DFT results

Crystal, Symmetry, Method, Atomic volume [Å3/atom], measured
Ba3SnN, "P63/mmc, #194", r2SCAN+rVV10, 33.7, -
BiInTe, "R-3m, #166", r2SCAN+rVV10, 35.8, -
MgCdSe2, "Pmn21, #31", r2SCAN+rVV10, 27.2, -
LaMg3(CN2)2F5, "Cm, #8", HSE06 hybrid DFT, 12.2, -
CaMgF4, "Cmc21, #36", r2SCAN meta-GGA, 12.3, -
FeCo3Ga4, "Im-3m, #229", OFR2, 11.4, -
Y3RuO6, "R-3, #148", r2SCAN meta-GGA, 13.0, -
NbNiB3, "Cmcm, #63", r2SCAN meta-GGA, 8.8, -
Sc2GeTe4, "C2/m, #12", r2SCAN meta-GGA, 30.1, -
Cu2AlS3, "Cc, #9", r2SCAN meta-GGA, 18.1, -
Sr3FeO6, "P21/c, #14", r2SCAN meta-GGA, 14.0, -
LuGaO3, P63cm, r2SCAN0, 11.7, -
ZrTa2Se6, "C2/m, #12", r2SCAN+rVV10, 23.1, -
chalcopyrite CaGeN2, -, r2SCANh, 13.1, -
antifluorite Cu2Te, -, r2SCAN meta-GGA, 19.1, -
Sc7Rh2Se2, "Imm2, #44", r2SCAN+rVV10, 20.0, -
Ta2MnAl3, R-3m, r2SCAN meta-GGA, 15.2, -
double perovskite Ba2CuOsO6, -, r2SCAN meta-GGA, 13.4, -
palmierite-type Ba3(PO4)2, -, r2SCAN meta-GGA, 14.7, "volume 14.63 Å³/atom (300 K, diffraction)"
Pt2SeS, "P-4m2, #115", HSE06 hybrid DFT, 20.1, -
BaGa2SiS6, P1, HSE06 hybrid DFT, 23.5, -
Ta5Mo11, "P4/mmm, #123", r2SCAN meta-GGA, 16.3, -
ThSn, "Fm-3m, #225", r2SCAN meta-GGA, 33.1, -
ScFe8Ga4, "I4/mmm, #139", r2SCAN meta-GGA, 13.7, -
BaSrTi2O6, "P4/mmm, #123", r2SCAN+U, 12.4, -
Ba2InGaO5, "Imma, #74", r2SCAN meta-GGA, 15.7, -
Ge5Se4S, "R3m, #160", r2SCAN+rVV10, 22.4, -
MnAl3, "Cmcm, #63", r2SCAN meta-GGA, 14.6, -
Sm2PdO4, "P21/c, #14", r2SCANh, 13.8, -
MnV2O4, I41/amd, r2SCAN meta-GGA, 10.9, MnV2O4 (Fd-3m): volume 11.04 Å³/atom (diffraction)
YZrCo6B4, P6/mmm, r2SCAN meta-GGA, 10.5, -
CaPb2Bi2, "Cmcm, #63", r2SCAN meta-GGA, 31.5, -